Computed values

PBEsol gives the rhodium telluride Rh3Te8 [R-3] a lattice constant a of 9.119 Å, a lattice constant c of 10.91 Å, a density of 8.432 g/cm³, a mean distance to the nearest neighbour of 2.639 Å, a shortest distance from Te to its first shell of neighbours of 2.635 Å and a longest distance from Te to its first shell of neighbours of 2.889 Å.

r2SCAN gives the titanium niobium vanadium nitride Ti2NbVN4 [Pmmm] ((001)-plane biaxial strain: -3%) a lattice constant a of 2.911 Å, a lattice constant b of 4.141 Å, a lattice constant c of 6.176 Å, a density of 6.592 g/cm³, a mean distance to the nearest neighbour of 2.067 Å and a shortest distance from N to its first shell of neighbours of 2.062 Å.

PBEsol gives Ni2Al5 intermetallic [I4/mmm] (+2.4% uniaxial deformation along [110]) a lattice constant a of 2.843 Å, a lattice constant c of 23.99 Å, a density of 4.324 g/cm³, a mean distance to the nearest neighbour of 2.563 Å, a shortest distance from Al to its first shell of neighbours of 2.440 Å and a longest distance from Al to its first shell of neighbours of 2.918 Å.

PBE gives the cadmium mercury zinc telluride Cd3Hg2ZnTe6 [P3m1] a lattice constant a of 4.617 Å, a lattice constant c of 22.80 Å, a density of 6.192 g/cm³ and a mean distance to the nearest neighbour of 2.816 Å.

r2SCAN gives ZrTaVSi6 [P2] a lattice constant a of 4.750 Å, a lattice constant b of 6.579 Å, a lattice constant c of 4.796 Å, a density of 6.247 g/cm³, a mean distance to the nearest neighbour of 2.541 Å and a β of the conventional cell of 119.3 °.

LDA gives GeSi5 [C2/m] a lattice constant a of 14.29 Å, a lattice constant b of 3.833 Å, a lattice constant c of 9.168 Å, a density of 2.932 g/cm³, a mean distance to the nearest neighbour of 2.342 Å and a β of the conventional cell of 106.0 °.

PBE+D3(BJ) predicts that Mo2S2SeTe [P3m1] (-2% uniaxial strain along [0001]) has a lattice constant a of 3.265 Å, a lattice constant c of 12.38 Å, a density of 6.719 g/cm³, a mean distance to the nearest neighbour of 2.498 Å, a shortest distance from Mo to its first shell of neighbours of 2.424 Å and a longest distance from Mo to its first shell of neighbours of 2.693 Å.

PBE gives BaSrRu2O6 [Imm2] a lattice constant a of 5.663 Å, a lattice constant b of 7.997 Å, a lattice constant c of 5.704 Å, a density of 6.726 g/cm³ and a mean distance to the nearest neighbour of 2.132 Å.

PBE gives ilmenite lithium niobate a lattice constant a of 5.242 Å, a lattice constant c of 14.43 Å, a density of 4.291 g/cm³ and a mean distance to the nearest neighbour of 1.947 Å. As measured, LiNbO3 (R-3) has a = 5.212, c = 14.356 Å (powder, Powder X-ray Rietveld refinement). As measured, LiNbO3 (point group 3m, R3c) has a density of 4.7 g/cm³ (single crystal).

PBEsol gives silicon carbide [P3m1] a lattice constant a of 3.086 Å, a lattice constant c of 12.62 Å, a density of 3.199 g/cm³ and a mean distance to the nearest neighbour of 1.889 Å. As measured, SiC (4H, P63mc) has a density of 3.22 g/cm³ (298 K, from lattice parameters).

rev-vdW-DF2 gives the tungsten molybdenum selenide WMoSe4 [P-6m2] ((0001)-plane biaxial strain: -1.2%) a lattice constant a of 3.263 Å, a lattice constant c of 13.13 Å, a density of 8.169 g/cm³, a mean distance to the nearest neighbour of 2.535 Å, a shortest distance from Se to its first shell of neighbours of 2.532 Å and a longest distance from Se to its first shell of neighbours of 2.539 Å.

r2SCAN gives FeGa3 [P42/mnm] (+1.2% biaxial strain in the (001) plane) a lattice constant a of 6.260 Å, a lattice constant c of 6.407 Å, a density of 7.010 g/cm³, a mean distance to the nearest neighbour of 2.368 Å, a shortest distance from Fe to its first shell of neighbours of 2.361 Å and a longest distance from Fe to its first shell of neighbours of 2.781 Å. In experiments on unstrained FeGa3 (tetragonal, P42/mnm), a = 6.267, c = 6.56 Å (powder XRD).

PBEsol gives the scandium aluminum gallium nitride Sc2AlGaN4 [P3m1] (-3.6% uniaxial deformation along [1-100]) a lattice constant a of 3.262 Å, a lattice constant c of 31.53 Å, a density of 4.065 g/cm³, a mean distance to the nearest neighbour of 1.950 Å, a shortest distance from Ga to its first shell of neighbours of 1.948 Å and a longest distance from Ga to its first shell of neighbours of 1.999 Å.

PBE predicts that InAlAsSb [Pmm2] ((100)-plane biaxial strain: -0.75%) has a lattice constant a of 4.375 Å, a lattice constant b of 4.368 Å, a lattice constant c of 6.146 Å, a density of 4.786 g/cm³, a mean distance to the nearest neighbour of 2.609 Å and a shortest distance from Sb to its first shell of neighbours of 2.667 Å.

PBEsol predicts that the titanium tin sulfide TiSnS4 [Imma] has a lattice constant a of 6.855 Å, a lattice constant b of 7.295 Å, a lattice constant c of 10.15 Å, a density of 3.858 g/cm³, a mean distance to the nearest neighbour of 2.455 Å and a shortest distance from Sn to its first shell of neighbours of 2.542 Å.

LDA gives Si2GeSn [P-4m2] ((001)-plane biaxial strain: +2.4%) a lattice constant a of 4.144 Å, a lattice constant c of 5.630 Å, a density of 4.250 g/cm³, a mean distance to the nearest neighbour of 2.477 Å, a shortest distance from Sn to its first shell of neighbours of 2.565 Å and a longest distance from Sn to its first shell of neighbours of 2.565 Å.

rev-vdW-DF2 predicts that the tin rhenium sulfide SnReS4 [P3m1] (at 1.5 GPa) has a lattice constant a of 3.507 Å, a lattice constant c of 11.15 Å, a density of 6.059 g/cm³, a mean distance to the nearest neighbour of 2.484 Å, a shortest distance from Re to its first shell of neighbours of 2.423 Å and a longest distance from Re to its first shell of neighbours of 2.427 Å.

PBEsol predicts that the barium strontium zirconium oxide BaSrZr2O6 [P4/mmm] has a lattice constant a of 4.162 Å, a lattice constant c of 8.322 Å, a density of 5.798 g/cm³ and a mean distance to the nearest neighbour of 2.244 Å.

PBEsol gives the lead titanium tin oxide Pb2TiSnO6 [Pmm2] ((001)-plane biaxial strain: +2.4%) a lattice constant a of 4.093 Å, a lattice constant b of 8.119 Å, a lattice constant c of 4.051 Å, a density of 8.349 g/cm³, a mean distance to the nearest neighbour of 2.057 Å and a shortest distance from O to its first shell of neighbours of 1.768 Å.

LDA predicts that Ir4CoCu4Al7 intermetallic [Cmm2] ((100)-plane biaxial strain: -2.25%) has a lattice constant a of 5.133 Å, a lattice constant b of 7.745 Å, a lattice constant c of 10.07 Å, a density of 10.54 g/cm³, a mean distance to the nearest neighbour of 2.477 Å and a shortest distance from Al to its first shell of neighbours of 2.456 Å.

r²SCAN+D3(BJ) gives WSeTe [P-3m1] (-1% biaxial strain in the (0001) plane) a lattice constant a of 3.380 Å, a lattice constant c of 13.68 Å, a density of 9.576 g/cm³, a mean distance to the nearest neighbour of 2.594 Å, a shortest distance from Te to its first shell of neighbours of 2.704 Å and a longest distance from Te to its first shell of neighbours of 2.704 Å.

PBEsol predicts that the sodium lithium fluoride NaLi2F3 [Immm] (at 4.5 GPa) has a lattice constant a of 2.885 Å, a lattice constant b of 4.253 Å, a lattice constant c of 8.816 Å, a density of 2.881 g/cm³, a mean distance to the nearest neighbour of 1.981 Å and a shortest distance from Na to its first shell of neighbours of 2.127 Å.

r2SCAN gives the lead zirconium titanium oxide Pb3ZrTi2O9 [Cmmm] a lattice constant a of 5.678 Å, a lattice constant b of 17.01 Å, a lattice constant c of 4.032 Å, a density of 8.123 g/cm³ and a mean distance to the nearest neighbour of 2.090 Å.

PBE predicts that WMoO5 [Amm2] (-0.5% biaxial strain in the (100) plane) has a lattice constant a of 3.813 Å, a lattice constant b of 3.759 Å, a lattice constant c of 13.01 Å, a density of 6.407 g/cm³, a mean distance to the nearest neighbour of 1.906 Å and a shortest distance from Mo to its first shell of neighbours of 1.896 Å.